crystal  space group  case  method  remark  volume [Å³ per atom]  experiment
cubic Pb2ScTaO6  -  -  HSE06  -  13.4  -
MnNi7  Im-3m  -  PET-OMat-S (machine-learned potential)  -  11.1  -
Sc4Co2PdZn  R-3m  spins alternating (0001) planes  PBEsol  -  16.1  -
YPdAu4  R3m  -  SG4  -  18.4  -
In7P2As3Sb2  R3m  -  PET-OMat-S (machine-learned potential)  -  30.6  -
aluminate sodalite Sr4Al6O12S  -  -  PBEsol+D3(BJ)  -  17.0  -
AuCuFe2O4  P-6m2  -  PBEsol  doubtful: it relaxed to a cell whose proportions differ from the given one's by over 8%  10.3  -
Cd3Zn3S2Se4  Pm  -0.8% biaxial strain in the (001) plane  PBEsol  -  23.8  -
KYbS2  P63/mmc  -  SCAN+rVV10  -  24.3  KYbS2 (R-3m): volume = 24.70 Å³/atom (301 K, diffraction)
ZnIn2GeO6  R3  -  sX-LDA  -  10.6  -
YSn2N3  I4/mmm  -  r2SCAN  -  14.4  -
BaMgZn2  R3m  uniaxial [0001] strain of -1%  r2SCAN+SOC  -  27.3  -
PbSnTe2  P21/m  -  r2SCAN+rVV10  -  33.1  -
LaZn3Al  I4mm  -  PBEsol  -  19.2  -
Ag9Au  Pmmm  -  GFN1-xTB (tight binding)  -  19.0  -
ordered SbSe1.5S0.5  Cm  -  SevenNet-0+D3(BJ) (machine-learned potential)  -  24.4  -
In4NAsSb2  P3m1  -  PET-OMat-S (machine-learned potential)  -  29.4  -
ZnSnHg4S2Se4  Cm  -  HSE06  -  27.9  -
Zn2HgN6F6  C2/m  -  vdW-DF3-opt1  doubtful: the cell isn't fully relaxed  14.6  -
NiRe2O8  P-3  spins parallel  r2SCAN+rVV10  -  15.0  -
Zr2ScN  P63/mmc  -  r2SCAN  -  18.5  -
Hf2TiS5Se  P3m1  -  r2SCAN+D3(BJ)  -  21.6  -
Ca6Y2O  Fm-3m  -  PBEsol  -  31.8  -
Nb6V  R-3  +0.75% biaxial strain parallel to (0001)  MACE-MPA-0 (machine-learned potential)  -  17.7  -
SmCsSe2  R-3m  -  HSE06  -  35.0  -
MgVS2  C2/m  -  HSE06  -  16.9  -
Sr2Y2O5  P4/mmm  -  HSE06  -  16.8  -
W2Ru  P-3m1  -  r2SCAN  -  15.3  -
Ga5Al3Te3Se5  P3m1  at 1 GPa  rev-vdW-DF2  -  26.3  -
Ti3VRu4  P4/mmm  -  PBEsol  -  13.9  -
TiAu6Al6  Immm  -  PBEsol  -  17.1  -
MoCu2B4  Immm  uniaxial [010] strain of +0.75%  r2SCAN  -  8.9  -